First-principles data

* Y3GeTaCl5 [I-4m2]: r2SCAN+rVV10 (remark: the magnetic order is undecided) maximum magnetic moment on an individual atom 0.63 Bohr magnetons, saturation magnetization 0.00 T, magnitude of the spin polarisation P at the Fermi energy 0.00 %, FM stabilisation energy against the most favourable competing order -4 meV per magnetic atom
* Li2BeTiO4 [I-4, #82]: r2SCAN formation energy from the elements -2.82 eV atom⁻¹
* hexagonal Cr5Si3 [P63/mcm, #193]: r2SCAN+rVV10 ρ_calc 5.77 g/cm^3, energy of cohesion 4.38 eV atom⁻¹, DOS at EF 0.518 per eV per atom; vs expt.: density 5.71 g/cm³ (hexagonal, stabilized by C, N or O)
* (0001)-oriented BaCI surface [P-3m1, #164]: r2SCAN E_surf 0.02 J/m2
* LaMnCo8Si4 [I4/mcm, #140]: r2SCAN total magnetic moment per atom 0.86 μB per atom
* YMn4Al8 [I4/mmm, #139], double counting: fixed, kelvin: 600: r2SCAN+DMFT at 600 K with a fixed double counting percentage of magnetic-ion-derived states at the poorer edge of the DMFT gap Eg, reported as 0 if Eg is zero or set by a wide band 0.00 %
* Nb2Mn3Be [R-3m, #166]: anisotropic Eliashberg theory in PBEsol superconducting transition temperature from anisotropic Eliashberg theory 4.1 K
* LiBa2BiO [P4/mmm, #123]: r2SCAN+rVV10 K0 43 GPa
* ZnFeInO4 [P-6m2, #187]: r2SCAN+U average volume per atom 11.9 Å3/atom
* FeOsO4 [Cmmm, #65]: HSE06 theoretical smallest direct gap 1.24 eV
* PtTi2Te4 [C2/m]: r2SCAN+rVV10 ρ_calc 7.24 g/cm^3, formation energy ΔEcp relative to the most competing phases 34 meV per atom, energy of cohesion 4.48 eV atom⁻¹, DOS at EF 0.41 per eV per atom
* K6Ag6BrF23 [Fmm2, #42]: HSE06 theoretical band-gap energy 2.17 eV
* V4Pd5Cu [P4/m, #83]: r2SCAN theoretical band-gap energy 0.00 eV
* CeCuSe2 [P21/c, #14]: r2SCAN average volume per atom 22.8 Å3/atom; vs expt.: volume 22.62 Å³/atom (diffraction)
* CoSbO2(PO4) [Fddd, #70]: r2SCAN+U+rVV10 ρ_calc 4.97 g/cm^3, formation energy ΔEcp relative to the most competing phases 103 meV per atom
* CaNiH3 [Pm-3m, #221]: r2SCAN formation energy from the elements -0.52 eV atom⁻¹